formula	space group	case	method	remark	result	measured
Mg4Si2O7(OH)2·H2O(20-1) surface	Cm	-	r²SCAN+rVV10	-	surface energy 0.99 J/m²	-
LiMg2Si4N7	P2_1	-	hybrid DFT (HSE06)	-	net moment 0.00 μB per atom	-
Cs3RbCaCr3Br6Cl6	R-3	-	r²SCAN+rVV10	-	net moment 0.60 μB per atom	-
Sr3MgGeP4	P2_1/c	-	DFT (r2SCAN)	-	volume 26.0 Å³ per atom	-
Ta2Ni3CuGa2	Pn-3m	compare: mixture	PBEsol against the same mixture relaxed again	-	energy in PBEsol above the mixture of its competing phases 65 meV per atom	-
Sc2ZrTaN5	Cmc2_1	-	DFT (r2SCAN)	-	volume 11.5 Å³ per atom	-
Au3Ga	I-4	no spin	DFT (r2SCAN)	-	density 15.29 g/cm³; cohesive energy 3.36 eV/atom; states at Fermi level 0.284 per eV per atom	-
Ti4CoIr	P4/nbm	-	DFT (r2SCAN)	-	energy of formation -0.43 eV per atom	-
LiZnTiRuO6	R3	-	r²SCAN+U	-	computed least direct gap 1.17 eV	-
Ta2O2N	C2	-	DFT (r2SCAN)	-	energy of formation -2.23 eV per atom	-
Ti2BC(10-1) surface	C2/m	-	DFT (r2SCAN)	-	surface energy 2.59 J/m²	-
Co9Ge4B2	I-42m	-	DFT (r2SCAN)	-	largest atomic moment 0.94 μB; magnetisation 0.50 T; size of the spin polarisation at Fermi level 14 %; lead of parallel spins over the best other order 20 meV per magnetic atom	-
Li31Mg7Mn6N26	P1	-	r²SCANh	-	computed least direct gap 0.68 eV; density 2.59 g/cm³; energy above competing phases 54 meV/atom	-
GeW2O7	P-1	-	r²SCAN+U+rVV10	-	energy of formation -2.02 eV per atom	-
CuAu2GeP2	P-1	-	r²SCAN+rVV10	-	volume 17.6 Å³ per atom	-
chalcopyrite Ga2SbAs	-	-	DFT (r2SCAN)	-	electronic permittivity by r2SCAN 13.50	-
Sn2(PO4)F	P2_1/c	NM calculation	r²SCAN+rVV10	-	volume 16.7 Å³ per atom	-
ferric phosphate (FePO4)	C2	-	r²SCAN+U	-	volume 12.2 Å³ per atom	FePO4 (P3121): volume = 13.62 Å³/atom (173 K, diffraction)
NiZrF7	P2_1	-	r²SCAN+U+rVV10	the magnetic order is undecided	net moment 0.00 μB per atom	-
CsAgSn2(110) surface	Fd-3m	-	DFT (r2SCAN)	-	work function 2.38 eV	-
strontium diazenide (SrN2)	I4/mmm	-	DFT (r2SCAN)	-	density 4.15 g/cm³; energy above competing phases -185 meV/atom; cohesive energy 4.45 eV/atom	-
MoGeBi	P-4m2	-	r²SCAN+rVV10	-	density 9.81 g/cm³; energy above competing phases 73 meV/atom; cohesive energy 4.25 eV/atom; states at Fermi level 0.37 per eV per atom	-
YCr2Mo5O12	R3	-	r²SCAN+U	-	volume 11.7 Å³ per atom	-
Zr9C	C2/m	-	DFT (r2SCAN)	-	volume 21.4 Å³ per atom	-
tungsten triselenide (WSe3)	P2	-	r²SCAN+rVV10	-	volume 24.1 Å³ per atom	-
Mo3O5	P-3c1	-	r²SCAN+U	-	density 6.53 g/cm³; energy above competing phases 48 meV/atom	-
Ca3Ga3As4	P21/m	-	DFT (r2SCAN)	-	volume 23.8 Å³ per atom	-
YHfSnN3	Cm	-	r²SCAN+rVV10	-	volume 16.7 Å³ per atom	-
YMoSbO7	P2_1/c	-	r²SCAN+rVV10	-	computed band gap 2.28 eV	-
zinc-blende germanium carbide	-	-	DFT (r2SCAN)	-	net moment 0.00 μB per atom	-
lithium perchlorate (LiClO4)	Pnma	(111) face	DFT (r2SCAN)	-	surface energy 0.22 J/m²	-
TiMo4Ga2	R-3m	-	DFT (r2SCAN)	-	volume 15.3 Å³ per atom	-